Computed values

- KTlZn₂P₂ (No. 164): PET-OMat-S (machine-learned potential) average volume per atom 24.7 Å3/atom
- Hg₅ZnS₄TeSe (No. 6), under 2 GPa pressure: GAM average volume per atom 28.0 Å3/atom
- SrNiAgSi (No. 160): PBEsol average volume per atom 20.2 Å3/atom
- Na₃Ba₃Sb₂Bi (No. 189), under 3 GPa pressure: TPSSh average volume per atom 32.9 Å3/atom
- TiTe (P-6m2): r2SCAN average volume per atom 21.2 Å3/atom; vs observed: TiTe (P63/mmc): volume 20.34 Å³/atom (diffraction)
- Zr₂WRu₃Si₃ (No. 38), biaxially strained by +1.5% in the (001) plane: SG4 average volume per atom 15.2 Å3/atom
- CrMn2Co (Fm-3m): MS-PBEl (remark: doubtful) average volume per atom 12.3 Å3/atom
- ZnGa₂HfO₆ (No. 187): r2SCAN+D3(BJ) average volume per atom 11.5 Å3/atom
- Pb₂CdSnTe₄ (No. 66): PBEsol (remark: doubtful: it relaxed to a cell whose proportions differ from the given one's by over 8%) average volume per atom 31.2 Å3/atom
- Ni3Pd (I4/mmm): r2SCAN average volume per atom 11.7 Å3/atom
- V₃Te (No. 121): PBEsol average volume per atom 15.2 Å3/atom
- AuAg₂Te₂ (No. 12), biaxially strained by +1.2% in the (010) plane: PET-MAD-S 1.6 (machine-learned potential) average volume per atom 25.2 Å3/atom